DFT results

Q: What does HSE06 give for Sn₂MnO₆ in P4₂/mnm, #136?
A: The volume is 11.0 Å³ per atom.

Q: What does r²SCAN give for Co₃LiO₆ in C2/m, #12?
A: The density is 4.77 g/cm³, the energy above competing phases is 51 meV/atom and the cohesive energy is 4.63 eV/atom.

Task: estimate the an optimally tuned hybrid (PBE-based) result for Al₂ZnO₄ spinel.
Answer: tuned share of exact exchange at short range 33.9 % and spread of the Wannier function that it's tuned on 0.84 Å²

Q: What does r2SCAN+rVV10 give for Mn2Ga2S5 in P-3m1?
A: The largest atomic moment is 4.27 μB, the magnetisation is 0.00 T and the lead of parallel spins over the best other order is -58 meV per magnetic atom.

Task: estimate the r²SCAN result for TiRh4CdIn2 in I4/mmm.
Answer: mean energy of a set of vacancies 1.20 eV

Task: estimate the PBEsol, for its lowest face result for ordered Ba₀.₂₅Sr₀.₇₅ in Pm3̄m, #221.
Answer: surface energy 0.38 J/m² and work function 2.46 eV

Q: What does r²SCAN give for an oxygen interstitial defect in AuHf₂N in P6₃/mmc, #194?
A: The binding energy of one added O atom is 3.19 eV, the volume that one added O atom takes up is 11.3 Å³ and the change of the cell's net moment with one O atom added is 0.00 μB.

Q: What does r²SCAN give for Ta₅Ge₃ in I4/mcm, #140?
A: The mean energy of a set of vacancies is 1.06 eV.

Task: estimate the HSE06 result for CdAg₂SiTe₂Se₂ in C2, #5.
Answer: computed least direct gap 1.59 eV and computed band gap with spin-orbit coupling 1.43 eV

Q: What does r²SCAN give for LaTaO4 in Pbcm?
A: The volume is 13.8 Å³ per atom.
Experiment gives LaTaO4 (Cmc21) a volume of 13.63 Å³/atom (diffraction).

Task: estimate the r²SCAN result for In₂Sc₆O(100) surface in Fm3̄m, #225 (remark: on the Sc4O side of (100), with the saddle 3.95 eV below the gas).
Answer: barrier to splitting gaseous N2 in r2SCAN 0.00 eV

Task: estimate the r²SCAN result for Al₅Mn₂₄ in I4̄3m, #217.
Answer: bulk modulus 74 GPa